Q: What does r2SCAN meta-GGA give for zinc-blende cadmium telluride (remark: without LO-TO splitting)?
A: The top optical phonon is 137 cm-1.
In the lab, it shows a highest zone-centre phonon of 141 cm⁻¹ (Raman scattering).

Task: estimate the DFT (PBE) result for CuAu2TeS3I (space group Cm) (remark: without LO-TO splitting).
Answer: top optical phonon 334 cm-1

Task: estimate the DFT (PBE) result for CoNi2Ge6 (space group I4/mmm) (remark: without LO-TO splitting).
Answer: top optical phonon 226 cm-1

Q: What does vdW-DF-C09 give for HfZrW2Mo2 (space group Imm2) (remark: without LO-TO splitting)?
A: The top optical phonon is 325 cm-1.

Task: estimate the PBE+D3(BJ) result for cubic CsO4Cl (space group F-43m, cubic) (remark: without LO-TO splitting).
Answer: top optical phonon 1047 cm-1

Q: What does PBE+D3(BJ) give for rhombohedral magnesium iodide (space group R-3m, rhombohedral) (-2.4% biaxial strain in the (0001) plane, other dimensions held) (remark: without LO-TO splitting)?
A: The top optical phonon is 283 cm-1.

Task: estimate the DFT (PBEsol) result for RuGe (space group Pm-3m) (remark: without LO-TO splitting).
Answer: top optical phonon 168 cm-1

Task: estimate the DFT-LDA result for cubic zirconium(IV) nitride (space group I-43d, cubic) (remark: without LO-TO splitting).
Answer: top optical phonon 781 cm-1

Q: What does MACE-MPA-0 (machine-learned potential) give for cubic lithium bismuthide (space group Fm-3m, cubic) (remark: without LO-TO splitting)?
A: The top optical phonon is 320 cm-1.

Task: estimate the rev-vdW-DF2 result for orthorhombic boron nitride (space group Fmm2, orthorhombic) (-2.4% biaxial strain in the (010) plane) (remark: without LO-TO splitting).
Answer: top optical phonon 1479 cm-1
When unstrained BN (hexagonal, AA' stacking, P63/mmc) is measured, the highest zone-centre phonon is 1366 cm⁻¹ (Raman spectroscopy).

Task: estimate the DFT-LDA result for Mg3SeTe2 (space group Imm2) (remark: without LO-TO splitting).
Answer: top optical phonon 288 cm-1

Task: estimate the r2SCAN+rVV10 result for monoclinic SnGe3Se2Te2 (space group Pm, monoclinic) (remark: without LO-TO splitting).
Answer: top optical phonon 210 cm-1

Q: What does DFT (PBE) give for rhombohedral ZnMgO2 (space group R-3m, rhombohedral) (+1.5% biaxial strain in the (0001) plane, other dimensions held) (remark: without LO-TO splitting)?
A: The top optical phonon is 502 cm-1.

Task: estimate the DFT (PBEsol) result for orthorhombic Ge3Si5 (space group Cmm2, orthorhombic) (+0.8% uniaxial strain along [010]) (remark: without LO-TO splitting).
Answer: top optical phonon 482 cm-1

Task: estimate the MACE-MPA-0 (machine-learned potential) result for monoclinic Al6GaInN8 (space group C2/m, monoclinic) (remark: without LO-TO splitting).
Answer: top optical phonon 756 cm-1

Task: estimate the DFT-LDA result for ZrN (space group P63/mmc) (remark: without LO-TO splitting).
Answer: top optical phonon 659 cm-1

Q: What does DFT (PBEsol) give for cubic gallium phosphide (+3% shear strain between [110] and [001]) (remark: without LO-TO splitting)?
A: The top optical phonon is 362 cm-1.
As measured, unstrained GaP (zinc blende, F-43m) has a highest zone-centre phonon of 367 cm⁻¹ (Raman spectroscopy).

Task: estimate the DFT (PBEsol) result for trigonal Mg3CdS3Se (space group P3m1, trigonal) (remark: without LO-TO splitting).
Answer: top optical phonon 384 cm-1

Q: What does PET-OMat-S (machine-learned potential) give for rhombohedral CuAl (space group R-3m, rhombohedral) (-1.2% uniaxial strain along [0001]) (remark: without LO-TO splitting)?
A: The top optical phonon is 308 cm-1.

Q: What does DFT-LDA give for rutile titanium dioxide (remark: without LO-TO splitting)?
A: The top optical phonon is 816 cm-1.
Experimentally, it has a highest zone-centre phonon of 826 cm⁻¹ (rutile, single crystal, B2g mode).

Task: estimate the DFT (PBEsol) result for trigonal Al2NP (space group P3m1, trigonal) (-2.4% biaxial strain in the (0001) plane) (remark: doubtful: the k-mesh, or the interpolation on it, may be too coarse; without LO-TO splitting).
Answer: top optical phonon 647 cm-1

Task: estimate the revPBE result for rock-salt lead sulfide (+2.4% uniaxial strain along [001]) (remark: doubtful: the differences between the cells may be largely numerical noise or rounding; without LO-TO splitting).
Answer: top optical phonon 55 cm-1
When unstrained PbS (Fm-3m) is measured, the highest zone-centre phonon is 65.04 cm⁻¹ (300 K, zone-centre TO phonon).

Task: estimate the PET-MAD-S 1.6 (machine-learned potential) result for monoclinic HfPbH6 (space group C2/m, monoclinic) (remark: without LO-TO splitting).
Answer: top optical phonon 1388 cm-1

Q: What does DFT (PBE) give for zinc-blende indium antimonide (space group F-43m, cubic) (remark: without LO-TO splitting)?
A: The top optical phonon is 164 cm-1.
When it is measured, the highest zone-centre phonon is 184.8 cm⁻¹.